Simulation summary

crystal  symmetry  system  functional  remark  result  expt.
orthorhombic CoPt₃  Pmmm, orthorhombic  Zn-on-Pt substitution (ZnPt) (next to 4 Co and 8 Pt), 4.17% Zn-doped  DFT (PBEsol)  -  N(E) within ~0.4 eV of EF 1.203 states/eV per atom; near-EF spin polarization -27.07 %; net magnetic moment of the simulation cell (spin only) 22.18 Bohr magnetons; maximum local spin moment 1.963 Bohr magnetons  -
Hf3Pt2NiAl3  P-62m  -  hybrid DFT (HSE06)  -  V/N 17 A^3/atom  -
Ti6CoRu7Al2  C2  -  PET-OMat-S (machine-learned potential)  -  GH 102.1 GPa; Young's modulus E in the Hill approximation 261.5 GPa; maximum phonon frequency at Γ (simulation cell) 388.5 cm^-1; enthalpy of mixing ΔH_mix from the I4/mmm end members Ti₃Ru₄Al and Ti₃Co₄Al -5.798 meV atom⁻¹; Hill-averaged Poisson ratio 0.280; polycrystalline P-wave velocity 6.421 km s⁻¹  -
tetragonal Ni₆CuAgAl₄  I4/mmm, tetragonal  -  DFT (LDA)  -  V/N 12 A^3/atom  -
ZrPt2Se6  P-3m1  Ta substituting for Zr, 1 in 4  rev-vdW-DF2  -  energy of substitution 2.0 eV  -
Cs2GeCl4Br2  I4/mmm  -  DFT (PBEsol)  -  GH 6.55 GPa; Young's modulus E in the Hill approximation 16.63 GPa; C11 22.75 GPa; C12 6.00 GPa; C13 8.69 GPa  -
orthorhombic PbCdSn₂TeSe₃  Pmmm, orthorhombic  -  PET-OMat-S (machine-learned potential)  -  ΔHf -0.4 eV per atom  -
rhombohedral AlCl₃  R3̄, rhombohedral  nanosheet, 2 layers thick  r2SCAN+D3(BJ)  -  CBM depth below vacuum 2.1 eV  -
rhombohedral Ni3Se2  R32  (10-10) surface, 8.6 Å film  DFT (PBEsol)  -  surface formation energy 1.0 J m⁻²  -
rhombohedral WMoS₃Te  R3m, rhombohedral  Bi-on-Te substitution (BiTe), site fraction 1/4  DD-RSH-CAM  doubtful  net magnetic moment of the simulation cell (spin only) 0.000 Bohr magnetons; maximum local spin moment 0.003 Bohr magnetons  -
cubic VMo  Pm3̄m, cubic  Nb-on-vanadium substitution (Nb(V)), site fraction 1/16  DFT (r2SCAN)  -  energy of substitution 0.3 eV  -
Ba2PtPdGa6  R-3m  (11-20) surface, 13.1 Å film  hybrid DFT (HSE06)  -  work function Φ 3.6 eV  -
tetragonal Hf₂TaRu  P4/mmm, tetragonal  -  PET-MAD-S 1.6 (machine-learned potential)  -  minimum optical phonon frequency ω_min at the Γ point (imaginary modes negative) 101.3 cm^-1  -
hexagonal Cr₄AuGeC₂  P6̄m2, hexagonal  -  DFT (PBEsol)  -  length of lattice vector a 2.878 Å; length of lattice vector c 12.43 Å; mass density 9.344 g/cm3; average nearest-neighbor distance 2.124 Å; minimum interatomic distance 1.927 Å  -
SnGe2Se2Te  Cmc21  (110) surface, 11.4 Å film  TPSS  -  ionization potential (IP) 4.5 eV  -
monoclinic Li₅CuO₄  C2/m, monoclinic  neutral Li vacancy (VLi) (site 2 of 3), 40-atom host supercell  r2SCAN-L  -  net magnetic moment of the simulation cell (spin only) 1 Bohr magnetons; maximum local spin moment 0.164 Bohr magnetons  -
CoNi₂Al₂  -  (101̄1)-oriented film, thickness: approx. 9 Å, indexing: ordered cell, substitution: Cu for outermost Al  HSE12s  -  net magnetization 0.7 μB/atom  -
LiSn₃BiTe₅  -  (112̄0)-oriented film, ca. 9 Å thick, in the ordered crystal's own setting  DFT (PBEsol)  -  computed energy gap 0.5 eV  -
Ta4WC5  I4/mmm  -  DFT (PBEsol)  -  bulk modulus B0 354 GPa  -
Ag3PSe4  Pmn21  Fe substituting for P, 1 in 4  PBEsol+SOC  -  net magnetic moment of the simulation cell (spin only) 3.003 Bohr magnetons; maximum local spin moment 2.575 Bohr magnetons; largest single-atom μ_orb (magnitude) 0.085 Bohr magnetons  -
wurtzite-kesterite Ag₂ZnSiS₄  -  Pb-on-Ag substitution (PbAg) (site 1 of 2), site fraction 1/8  BEEF-vdW  -  computed width of the largest electronic gap close to EF 2.093 eV; computed HOMO-LUMO energy gap ΔEHL 0.000 eV  undoped Ag2ZnSiS4 (Pc): optical gap 3.28 eV (at an unstated temperature, by diffuse reflectance spectroscopy)
Ni2GaO4  I41/amd  -  hybrid DFT (HSE06)  -  N(E) within ~0.4 eV of EF 0.194 states/eV per atom; near-EF spin polarization 100 %; maximum local spin moment 1.474 Bohr magnetons  -
monoclinic Hf₂SSe₃  P2/m, monoclinic  -  r2SCAN+D3(BJ)  -  V/N 25 A^3/atom  -
orthorhombic RaMg₂S₃  Immm, orthorhombic  Bi-on-S substitution (BiS) (6-fold site), site fraction 1/27  DFT (PBEsol)  -  net magnetic moment of the simulation cell (spin only) 1 Bohr magnetons; maximum local spin moment 0.299 Bohr magnetons  -
Y2RuFe3  P63/mmc  (10-10) surface, 4.4 Å film  DFT (PBEsol)  -  work function Φ 2.9 eV  -
CaAl2O4  P21/m  Bi substituting for Ca, 1 in 4  DFT (r2SCAN)  -  computed width of the largest electronic gap close to EF 2.501 eV; computed HOMO-LUMO energy gap ΔEHL 1.282 eV  -
trigonal Ba₃LaFe₂O₉  P3̄m1, trigonal  neutral La antisite on the Ba site (LaBa) (12-fold site), 30-atom host supercell  DFT (PBEsol)  -  average outward displacement of the defect's nearest neighbors -0.059 Å; largest displacement of a host atom 0.295 Å  -
orthorhombic MnFeCo₄Pd₂Ni₈  Fmmm, orthorhombic  -  DFT (PBEsol)  -  N(E) within ~0.4 eV of EF 1.260 states/eV per atom; near-EF spin polarization -47.34 %; maximum local spin moment 2.848 Bohr magnetons; enthalpy of mixing ΔH_mix from the Pmmm end members FeCo₂PdNi₄ and MnCo₂PdNi₄ -1.016 meV atom⁻¹  -
tetragonal MgNiIn₅  P4/mmm, tetragonal  neutral Mg vacancy (VMg), 28-atom host supercell  PBEsol+DMFT  -  largest long-lived d-shell local moment in the paramagnetic state 0.058 Bohr magnetons; largest instantaneous d-shell moment m_inst 0.957 Bohr magnetons  -
cubic CoAl₁₂  Im3̄, cubic  (001) slab, film thickness 3.7 Å  DFT (r2SCAN)  -  work function Φ 4.0 eV  -
Zr4NbN4  I4/m  -  r2SCAN+D3(BJ)+SOC  -  N(E) within ~0.2 eV of EF 0.315 states/eV per atom  -
Cd4HgS5  Imm2  -  hybrid DFT (HSE06)  -  computed direct band gap 1.705 eV  -